DFT results

Compound; Symmetry; Case; experimental value; Theory; Remark; Volume [Å³ per atom]
Sn₅SSe₂Te₂; R3m, rhombohedral; -; -; PET-OMAD-S (machine-learned potential); -; 27.5
PdNiGe; P4/nmm, tetragonal; -; -; r²SCAN+rVV10; -; 13.3
TiInSeS; R3m, rhombohedral; -; -; DFT-PBEsol; -; 20.6
MoNiAl; P-6m2, hexagonal; -; -; SCAN+rVV10; -; 13.3
LaAuSn; P6₃/mmc, hexagonal; -; -; DFT (LDA); -; 25.1
Nb₁₁Os; Immm, orthorhombic; pressure: 6 GPa; -; MACE-MPA-0 (machine-learned potential); -; 17.3
InB₃Sb₄; Cm, monoclinic; -; -; DFT-r2SCAN; -; 21.8
Zr₂SnPtS₈; P3m1, trigonal; -; -; rVV10; -; 22.2
MoCr7; I4/mmm; -2% biaxial strain in the (001) plane; -; DFT-r2SCAN; -; 11.6
VTiSiC₃; P3m1, trigonal; -; -; vdW-DF2; -; 12.3
Mn₃HgS₃Te; Pmm2, orthorhombic; -; -; DFT-PBEsol; not the ground state; 23.7
Ge6SiO8; F-43m; -; -; MACE-MPA-0 (machine-learned potential); -; 16.0
AlBAs2; R3m; at 5 GPa; -; CHGNet 0.3.0 (machine-learned potential); -; 17.1
NaIrTe2; P63/mmc; -; -; DFT-r2SCAN; -; 26.1
Mg₂PtAg; Pmmm, orthorhombic; -; -; DFT-PBEsol; -; 16.5
In2Al3AsBi4; R3m; -; -; vdW-DF2; -; 36.8
TiN; -; +1% (001) biaxial strain; unstrained TiN (Fm-3m): volume 9.49 Å³/atom (diffraction); DFT-PBEsol; -; 9.4
Rb₂SnCd₂Te₄; C2/m, monoclinic; -; -; PET-OMat-S (machine-learned potential); -; 38.0
HfTiRuZn; I4/mmm; -; -; DFT-r2SCAN; -; 16.2
CaMgAsCl; R-3m; -; -; MACE-MPA-0+D3(BJ) (machine-learned potential); -; 24.5
ScNi₃B₂; P6/mmm, hexagonal; -; -; PET-OMat-S (machine-learned potential); -; 10.5
GaAl6BN8; P-4m2; -1% biaxial strain in the (001) plane; -; DFT-r2SCAN; -; 9.8
ZrAuCuZn; F-43m, cubic; -; -; DFT-HSE06; -; 16.5
Ta₂NbVN₄; Pmm2, orthorhombic; -; -; r²SCAN+SOC; -; 10.3
LaGaSe2; P21/m; -; -; DFT-PBEsol; -; 23.9
M'-LuTaO4; P2/c; -; volume 11.92 Å³/atom (diffraction); PET-OMat-S (machine-learned potential); -; 12.6
MgZnTe₂; I-42d, tetragonal; +0.5% (110) biaxial strain; -; DFT-r2SCAN; -; 31.3
RbMgAgTe2; I-4m2; -; -; r²SCAN+D4; -; 31.6
TiV₂Ru; F-43m, cubic; pressure: 9 GPa; -; PET-OMat-S (machine-learned potential); -; 13.4
BeHg₄S₃Te₂; R3m, rhombohedral; -; -; DFT-r2SCAN; -; 27.3
tetragonal zircon BiVO4; I41/amd; +1.5% biaxial strain in the (001) plane; unstrained BiVO4 (I41/amd): volume 14.63 Å³/atom (diffraction); DFT-r2SCAN; -; 14.6
CaAg₂SiS₄; I222, orthorhombic; -; -; HISS; -; 21.3